{"formula": "zinc blende gallium monoarsenide", "xc": "r²SCAN", "mean atomic volume [A^3/atom]": 22.9, "measured": "volume 22.59 Å³/atom (diffraction)"}
{"formula": "ScAlN2", "sg": "R3m", "case": "on the lattice of GaAlN2", "xc": "GGA-PBE", "electron effective mass m* [m0]": 1.71}
{"formula": "chalcopyrite silver aluminum ditelluride", "xc": "HSE06@PBE", "computed E_g [eV]": 2.01, "measured": "band gap 2.27 eV (300 K, room-temperature measurement quoted from Tell et al.)"}
{"formula": "perovskite potassium trifluoromagnesate", "xc": "RPBE", "computed smallest direct gap [eV]": 7.022}
{"formula": "Li2AuGe", "sg": "No. 216", "xc": "GGA-PBEsol", "bulk elastic modulus [GPa]": 72}
{"formula": "WMoN", "sg": "R3m", "xc": "r²SCAN", "ΔE_f [eV per atom]": -0.23}
{"formula": "nickel monoboride (NiB)", "sg": "No. 63", "case": "(100) in-plane biaxial strain of -2.4%, no out-of-plane cell relaxation", "xc": "r²SCAN", "DOS within ~0.2 eV of E_F [states/eV per atom]": 0.255, "Fermi-surface average of v_F [10⁵ m/s]": 4.882, "ħω_p (directional average) [eV]": 5.013, "direction-averaged resistivity scaling figure of merit (ρ_0λ) [10⁻¹⁶ Ω m²]": 11.41, "strain energy per atom [meV/atom]": 20.08, "half-trace of the in-plane stress tensor (compression negative) [GPa]": -18.04}
{"formula": "AgMo", "sg": "No. 67", "xc": "TPSS", "DOS within ~0.2 eV of E_F [states/eV per atom]": 0.597, "Fermi-surface average of v_F [10⁵ m/s]": 5.616}
{"formula": "NiAs-type palladium monotelluride", "case": "at 1 GPa", "xc": "GGA-PBEsol", "DOS within ~0.2 eV of E_F [states/eV per atom]": 0.468, "Fermi-surface average of v_F [10⁵ m/s]": 6.030, "intraband plasma frequency ω_p (E ∥ c) [eV]": 6.847, "direction-averaged resistivity scaling figure of merit (ρ_0λ) [10⁻¹⁶ Ω m²]": 9.297, "resistivity–mean free path product in the basal plane [10⁻¹⁶ Ω m²]": 11.49, "ρ_0λ along c [10⁻¹⁶ Ω m²]": 6.729}
{"formula": "cubic boron nitride", "case": "at 2 GPa", "xc": "PBE+D3", "directional harmonic mean hole mass ⟨1/m_h*⟩⁻¹ [m0]": 0.522}
{"formula": "CuAu-ordered Ga2PAs", "case": "biaxial ε_∥ = +0.75%, (001) plane", "xc": "GGA-PBEsol", "computed E_g [eV]": 0.96, "measured": "unstrained Ga2PAs (alloy, F-43m): band gap 2.0 eV (300 K)"}
{"formula": "rock-salt CdS", "sg": "Fm-3m", "xc": "HSE06", "computed E_g [eV]": 1.24, "measured": "CdS (wurtzite, zincblende): band gap 2.42 eV (300 K, direct)"}